orthorhombic Ta3Nb2Au [Cmmm, No. 65] | r2SCAN meta-GGA | calculated band gap Eg: 0.00 eV
hexagonal La3Pt2In3 [P-62m, No. 189] | HSE12s | density of electronic states g(E) within roughly 0.4 eV on either side of the Fermi level: 0.542 states/eV per atom
Pb2SnS2Te [P-3m1], (10-10) surface, 7.4 Å film | HSE06 hybrid DFT | mean NN distance: 2.738 Å | extent of the slab's atomic coordinates along the surface normal: 5.994 Å | closest atom–atom distance: 2.617 Å
CoAs2O6 [P-31m], (10-11) surface, 9.1 Å film | EV93 (remark: not the ground state) | maximum local spin moment: 2.678 μB
theta-Al2Cu, (101)-oriented surface, 9.4 Å film | DFT (PBEsol) | density of electronic states g(E) within roughly 0.2 eV on either side of the Fermi level: 0.414 states/eV per atom
hexagonal IrAl2 [P-62m, No. 189], (10-10)-oriented surface, 18.4 Å film | HISS | electron work function: 4.86 eV
rutile MgF2 [P42/mnm], (001) surface, 13.8 Å film | TM (remark: doubtful: it includes the strain energy of another functional's geometry) | surface formation energy: 1.23 J/m²
rhombohedral La2AsTe [R-3m, No. 166] | OFR2 (remark: doubtful: it includes the strain energy of another functional's geometry) | formation energy: -1.80 eV/atom
rhombohedral Ti2Au2C [R-3m, No. 166] | DFT (PBEsol) | density of electronic states g(E) within roughly 0.2 eV on either side of the Fermi level: 0.469 states/eV per atom
GaAl4P2As3 [R3m], (11-20) surface, 7.9 Å film | HSE06 hybrid DFT | calculated band gap Eg: 1.85 eV
triclinic SrAs2SeS3 [P1, No. 1] | HSE06 hybrid DFT | calculated band gap Eg: 2.14 eV
La3Rh2In3 [P-1], neutral Rh vacancy, 32-atom cell | r2SCAN meta-GGA | density of electronic states g(E) within roughly 0.4 eV on either side of the Fermi level: 0.576 states/eV per atom
trigonal Ta2MoSe4Te2 [P3m1, No. 156] | rVV10 | density of electronic states g(E) within roughly 0.4 eV on either side of the Fermi level: 0.632 states/eV per atom
Y6Au5Sn [Cmmm], (010) surface, 22.8 Å film | r2SCAN+D3(BJ) | calculated band gap Eg: 0.00 eV
monoclinic BiRhBr6 [C2, No. 5], 2D slab, 3 layers | TM | valence band maximum below the vacuum level: 6.28 eV
monoclinic RuOsTe4 [P2/m, No. 10] | r2SCAN meta-GGA | a-axis lattice constant: 5.327 Å | lattice parameter b: 4.056 Å | length of lattice vector c: 6.439 Å | ρ: 9.568 g/cm^3 | mean NN distance: 2.640 Å | conventional unit-cell parameter β: 90.03 deg
Pd7Cu5 [C2/m], (100) surface, 7.2 Å film | DFT (PBEsol) (remark: doubtful: the cells may differ in a second way, such as a distortion that only some of them made, so their differences needn't come from the stated change) | surface formation energy: 1.82 J/m²
monoclinic Ca2Ge3O8 [C2/m, No. 12], (110)-oriented surface, 5.1 Å film | DFT-LDA (remark: doubtful: it includes the strain energy of another functional's geometry) | surface formation energy: 1.19 J/m²
tetragonal RhCo [I41/amd, No. 141], (100)-oriented surface, 3.6 Å film | r2SCAN meta-GGA | surface formation energy: 2.21 J/m²
monoclinic Sc3Bi2Se [C2/m, No. 12], neutral V(Se), 36-atom cell, from the pure elements | r2SCAN meta-GGA | formation energy: 4.67 eV
cubic TiTaNbIr [F-43m, No. 216], (110)-oriented surface, 13.4 Å film | HSE06 hybrid DFT | density of electronic states g(E) within roughly 0.2 eV on either side of the Fermi level: 0.668 states/eV per atom
hexagonal TiTaAlN [P-6m2, No. 187], (11-20)-oriented surface, 6.0 Å film | r2SCAN meta-GGA | electron work function: 3.57 eV
trigonal Zn3S2Se [P3m1, No. 156], (11-20)-oriented surface, 5.8 Å film | PBEsol+D3(BJ) (remark: doubtful: it includes the strain energy of another functional's geometry) | surface formation energy: 0.76 J/m²
layered perovskite Sr2TiO4, Ag(Ti), 1 in 5 | HSE06 hybrid DFT (remark: doubtful) | calculated max. energy gap near EF: 1.754 eV [observed: undoped Sr2TiO4 (Ruddlesden-Popper n=1 layered perovskite, tetragonal, I4/mmm): band gap 3.33 eV (powder, UV-Vis diffuse reflectance)]
wurtzite-derived BeSiN2, Cl(N) (site 1 of 2), 3.12% Cl | HSE06 hybrid DFT | calculated max. energy gap near EF: 3.445 eV | calculated energy separation between the highest filled and lowest empty states: 2.757 eV
tetragonal LaNb2Al4 [I4/mmm, No. 139], (100)-oriented surface, 10.5 Å film | HSE03 | calculated band gap Eg: 0.00 eV
Au4Ag5 [I4/mmm] | PET-OMat-S (machine-learned potential) (remark: without LO-TO splitting) | highest Γ-point phonon frequency: 141 cm-1
tetragonal Cd3Zn2S3Te2 [I-4m2, No. 119], (100)-oriented surface, 8.4 Å film | DFT-LDA | calculated band gap Eg: 1.00 eV
FeCo3Ni2 [C2/m], (100) surface, 10.4 Å film | r2SCAN meta-GGA | net spin moment: 1.64 μ_B/atom
orthorhombic ScNbPt2Sn2 [Pmn21, No. 31], (100)-oriented surface, 6.6 Å film | rev-vdW-DF2 | electron work function: 4.38 eV
AlB2-type MoB2, Se(B), 1 in 16 | r2SCAN meta-GGA | energy of substitution: 5.64 eV
cubic BaPdSi [P213, No. 198], (001)-oriented surface, 13.3 Å film | r2SCAN meta-GGA | surface formation energy: 0.97 J/m²